Simulation summary

When Li2Fe2PAs (P4mm) (-0.75% uniaxial strain along [001]) is calculated with SevenNet-0 (machine-learned potential), the volume per atom is 14.4 A^3/atom.
We ran r2SCAN meta-GGA on trigonal yttrium scandium indium arsenide (Y<sub>3</sub>Sc<sub>2</sub>InAs<sub>6</sub>) (P3m1) and found that its volume per atom is 23.0 A^3/atom.
We ran DFT (PBEsol) on rhombohedral Si<sub>5</sub>CGe<sub>4</sub> (R3m) (ε_[1-100] = +1%, uniaxial) and found that its volume per atom is 19.1 A^3/atom.
We ran PET-OMAD-S+D3(BJ) (machine-learned potential) on AlB3N4 (Pmm2) (at 2 GPa) and found that its volume per atom is 9.6 A^3/atom.
We ran SevenNet-0 (machine-learned potential) on cubic platinum bismuth selenide (Pt<sub>3</sub>Bi<sub>2</sub>Se<sub>2</sub>) (I2<sub>1</sub>3) (ε_[110] = +2%, uniaxial) and found that its volume per atom is 23.1 A^3/atom.
We ran MACE-MPA-0 (machine-learned potential) on HfZr7N8 (C2/m) (-2.25% biaxial strain in the (001) plane) and found that its volume per atom is 11.9 A^3/atom.
When monoclinic intermetallic CoNi<sub>2</sub>Cu (C2/m) (under biaxial strain of -2% in the (001) plane) is calculated with PET-OMat-S (machine-learned potential), the volume per atom is 10.8 A^3/atom.
When trigonal CdS (cadmium sulphide) (P3m1) is calculated with Stillinger-Weber (force field), the volume per atom is 24.8 A^3/atom. As measured, CdS (F-43m) has a volume of 24.81 Å³/atom (diffraction).